Formula & Space group & Case & Method & Remark & Result & experimental value \\
\hline
Hf1 S1 Se1 & - & freestanding sheet, uniaxial strain of +1.6% parallel to the shortest primitive vector & LDA & - & ionization energy 5.99 eV & - \\
CdCl2-type NiCl$_{2}$ & R$\bar{3}$m, No. 166 & - & r2SCAN+rVV10 & - & cell volume per atom 19.5 Å³/atom & volume = 20.31 Å³/atom (diffraction) \\
Al1 Ga1 O3 & Cm, No. 8 & - & GGA-PBE & - & cell volume per atom 10.4 Å³/atom & - \\
Li2 Nb2 O7 Sr1 & I4/mmm, No. 139 & - & GGA-PBEsol & - & theoretical bandgap energy 1.52 eV & - \\
ordered In$_{0.5}$Ga$_{0.25}$Al$_{0.25}$N & Cm, No. 8 & - & GGA-PBEsol & doubtful & static dielectric constant κ 11.9 & - \\
rock salt ZnS & Fm$\bar{3}$m, No. 225 & - & PET-OMAD-S (machine-learned potential) & - & cell volume per atom 15.8 Å³/atom & ZnS (4-layer polytype, P63mc): volume = 19.81 Å³/atom (diffraction) \\
Ge2S3Se & P3m1 & - & MACE-MPA-0 (machine-learned potential) & doubtful: it includes the strain energy of another functional's geometry & formation energy -0.14 eV per atom & - \\
Hg1 Se1 Sn1 Te1 & Pm, No. 6 & +1.6% biaxial strain in (100), no Poisson relaxation & rVV10 & doubtful: the k-mesh, or the interpolation on it, may be too coarse & N(E) within ~0.2 eV of E$_{F}$ 0.443 states/eV per atom & - \\
As1 N3 Nb2 Ta2 & C2, No. 5 & - & PET-OMAD-S (machine-learned potential) & - & cell volume per atom 12.5 Å³/atom & - \\
Co3 Ge1 Ir1 Si3 & R3, No. 146 & - & SevenNet-0 (machine-learned potential) & - & elastic constant C$_{44}$ 63.02 GPa; polycrystalline Poisson's ratio ν (Hill average) 0.351; longitudinal acoustic velocity (polycrystalline average) 5.387 km s⁻¹; polycrystalline transverse sound velocity 2.580 km s⁻¹; Debye temperature from elastic constants 377.1 K & - \\
BiSbSeTe2 & R3m & +1.2% biaxial strain in the (0001) plane & PBE+D3(BJ) & - & ε$_{⊥}$ (normal to the (0001) plane) -1.333 % & - \\
Ge1 Si1 W1 & Amm2, No. 38 & - & SevenNet-0 (machine-learned potential) & - & formation energy -0.20 eV per atom & - \\
O6 Sc2 Sr1 Zr1 & R32, No. 155 & - & GGA-PBE & - & theoretical lowest direct bandgap 3.162 eV & - \\
ordered Ta$_{0.5}$Nb$_{0.5}$Ru$_{3}$ & P4/mmm, No. 123 & - & PET-OMAD-S (machine-learned potential) & - & formation energy -0.16 eV per atom & - \\
Se1 Sn1 & - & freestanding sheet & PET-OMat-S (machine-learned potential) & without LO-TO splitting & ω$_{max}$(Γ) 194 cm⁻¹ & - \\
LaTiFe4Si4 & C2/m & +1.5% uniaxial strain along [010] & GGA-PBE & - & distance from Si to its farthest first-shell neighbor 2.473 Å; mean ε$_{trans}$ -0.492 % & - \\
PtAgCuAl & Pmmm & -0.8% uniaxial strain along [010] & r²SCAN & - & cell volume per atom 14.4 Å³/atom & - \\
Sn3PbTe4 & Pm-3m & - & GGA-PBE & - & formation energy -0.32 eV per atom & - \\
Mo1 O3 & - & freestanding sheet, +1.6% in-plane biaxial strain & HSE & - & theoretical bandgap energy 3.41 eV & - \\
C5 Mo1 Ti4 & R$\bar{3}$m, No. 166 & +1% axial strain in the [0001] direction & GGA-PBE & - & a-axis lattice constant 3.054 Å; unit-cell parameter c 38.12 Å; calculated density 5.623 g/cm^3; average nearest-neighbour interatomic distance 2.168 Å; shortest Mo–neighbor distance in the first coordination shell 2.179 Å; distance from Mo to its farthest first-shell neighbor 2.179 Å & - \\
Cu1 F1 P1 Pb1 & P4/mmm, No. 123 & - & GGA-PBE & - & formation energy -0.59 eV per atom & - \\
C4 Si3 Ti1 & P$\bar{4}$m2, No. 115 & - & GFN1-xTB (tight binding) & - & Debye temperature from elastic constants 754.2 K & - \\
ordered BeI$_{1.25}$Br$_{0.75}$ & P1, No. 1 & under 1 GPa pressure & r2SCAN+rVV10 & doubtful & hole effective mass (harmonic mean over directions) 2.101 mₑ & - \\
Al2 Bi1 O6 Sc1 & R3, No. 146 & - & GGA-PBEsol & - & electron band mass 0.58 mₑ & - \\